DFT results

At the r2SCAN meta-GGA level, sodium tantalum nitride (Na2Ta5N8) in P2/m shows a K_0 of 184 GPa.
At the r2SCAN meta-GGA level, LiHf6Zr10O29N in P1 shows a shear modulus G of 94 GPa and an E-modulus of 243 GPa.
At the r2SCAN+rVV10 level, RbKMgSiTe2Se2 in Cmm2 shows a K_0 of 23 GPa.
In the lab, La2Mo3O12 (C2/c) shows a density of 4.77 g/cm³ (given as specific gravity). At the r2SCAN+U level, lanthanum(III) molybdate in C2/c shows a mass density of 4.87 g/cm3 and an energy above the convex hull of competing phases of -6 meV/atom.
According to r2SCAN meta-GGA, ScTiNiSi2 in C2/m has a shear modulus G of 85 GPa and an E-modulus of 213 GPa.
According to r2SCAN meta-GGA, BaSrScWO5N in Imm2 has a mass density of 6.68 g/cm3, an energy above the convex hull of competing phases of 6 meV/atom and an E_coh per atom of 6.36 eV atom⁻¹.
According to r2SCAN meta-GGA, titanium nickel silicide (Ti6Ni17Si7) in I4mm has a calculated E_gap of 0.0 eV.
According to r2SCAN+U, magnesium aluminum vanadium oxide (MgAl8V3O16) in P1 has a magnetic moment per atom of 0.0 Bohr magnetons per atom.
At the r2SCAN+rVV10 level, BaTe in P63/mmc shows a calculated E_gap of 1.7 eV.
According to a learned potential (on structures that it relaxed and DFT didn't), samarium yttrium titanium oxide (SmY3Ti4O14) in R-3m (ion: O, by: vacancy, directions: 3) has a ML-potential V_O diffusion barrier E_mig for transport in all three directions of 0.57 eV.
When ScSb (Fm-3m) is measured, the formation enthalpy is -224 kJ/mol (298 K, direct synthesis calorimetry). At the r2SCAN meta-GGA level, NaCl-type scandium monoantimonide shows a formation enthalpy of -1.1 eV atom⁻¹.
According to r2SCAN0, TlAg7Bi8F32 in P4/mmm has a calculated E_gap of 4.8 eV.
According to G0W0 with spin-orbit coupling, Rb4Hf2ZrSn2O12 in P-3m1 has a calculated E_gap of 4.7 eV.
According to r2SCAN+rVV10, sodium hexafluoroscandate in Ia-3 has a shear modulus G of 23 GPa and an E-modulus of 60 GPa.
According to HSEsol, In31Sn8SbS32 in R3 has a formation enthalpy of -0.6 eV atom⁻¹.
According to r2SCAN meta-GGA, NaLi4Mg4Zn5BeAl5Te20 in I-4 has a formation enthalpy of -0.8 eV atom⁻¹.
According to r2SCAN meta-GGA, Li3Ca3Nd3Mg17Zn3 in R3m (remark: 4f moments left out; the magnetic order is undecided) has a magnetic moment per atom of 0.0 Bohr magnetons per atom.
According to r2SCAN meta-GGA, indium aluminum nitride (In2AlN3) in Cmc2_1 has an electronic contribution to the dielectric constant from r2SCAN of 6.05.
According to r2SCAN+rVV10, the (0001) surface of GaAl2Se2S2 in P-3m1 has a semilocal IP of 7.47 eV and a χ (semilocal DFT) of 5.63 eV.
According to a learned potential, on a structure that the potential relaxed and DFT didn't, zirconium carbide (Zr3C) in I4/mmm has a volume of the MLFF-optimized structure without DFT optimization of 18.28 A^3/atom, an energy of formation ΔE_f from a machine-learned interatomic potential at the geometry optimized with that potential rather than DFT of -0.435 eV atom⁻¹ and a MLIP energy above competing phases (MLIP-relaxed structure, no DFT relaxation) of 131 meV/atom.
At the r2SCAN meta-GGA level, a (10-11)-oriented surface of zirconium tantalum aluminum carbide (Zr2TaAlC2) in P6_3/mmc shows a surface formation energy of 2.1 J m⁻².
At the r2SCAN+rVV10 level, Ge2SeS in P2_1/m shows a magnetic moment per atom of 0.0 Bohr magnetons per atom.
At the G0W0@r2SCAN, before the exciton level, cesium thallium tungsten sulfide (Cs3TlW2S8) in Pc shows a calculated QP gap E_g (G₀W₀, no e–h interaction) of 3.53 eV.
At the r2SCAN meta-GGA level, Nd2Rh2Al intermetallic in Fdd2 (remark: 4f moments left out) shows a magnetic moment per atom of 0.0 Bohr magnetons per atom.
According to r2SCAN+rVV10, a (0 1 0)-oriented surface of scandium chromium molybdenum oxide (Sc2CrMo2O12) in Fmm2 has a semilocal IP of 8.98 eV and a χ (semilocal DFT) of 7.25 eV.
At the r2SCAN+rVV10 level, platinum aluminum tin telluride (Pt12AlSn11Te12) in P1 shows a K_0 of 112 GPa.
According to HSE06 hybrid DFT, calcium titanium oxide (Ca4Ti3O10) in Pbca has a calculated E_gap of 4.1 eV.
According to r2SCAN+rVV10, CsLaThGeS2(11-20) surface in P3m1 has a surface formation energy of 1.0 J m⁻².
According to r2SCAN+D4 (on a learned potential's structures, which DFT didn't relax again where its forces were small, with any size correction from that potential's own relaxations), TiO(TeO3) in Pnma (ion: O, by: vacancy, directions: 1) has an O vacancy migration barrier along the lowest-energy path of 0.70 eV.
At the the study of doping limits (r2SCAN, against HSE06's band edges) level, magnesium gold tin oxide (MgAu2SnO4) in P2/m shows a p-type dopability limit above the valence band edge of -1.34 eV and an n-type doping limit below the conduction band minimum of 1.05 eV.
At the the study of doping limits (r2SCAN, against HSE06's band edges) level, zirconium tin oxide (ZrSn3O8) in P2/m shows a p-type dopability limit above the valence band edge of 0.75 eV and an n-type doping limit below the conduction band minimum of -1.41 eV.
According to r2SCAN meta-GGA, zirconium niobium silicide (Zr2NbSi2) in Cmmm has a K_0 of 157 GPa.